With r²SCAN, we obtain for LaPdSn (P-62m) (+4.5% uniaxial strain along [11-20]) a cell volume per atom of 24.5 Å3/atom. Calculations on Nb2GaC MAX phase (P63/mmc) (+2.4% biaxial strain in the (10-10) plane) with r²SCAN yield a cell volume per atom of 14.9 Å3/atom. With HISS, we obtain for Pt3S8 (R-3, #148) a cell volume per atom of 17.9 Å3/atom. Calculations on BaCrF6 (R-3m, #166) (8 GPa) with r²SCAN yield a cell volume per atom of 12.6 Å3/atom. When BaCrF6 (R-3m) at ambient pressure is measured, the volume is 13.83 Å³/atom (diffraction).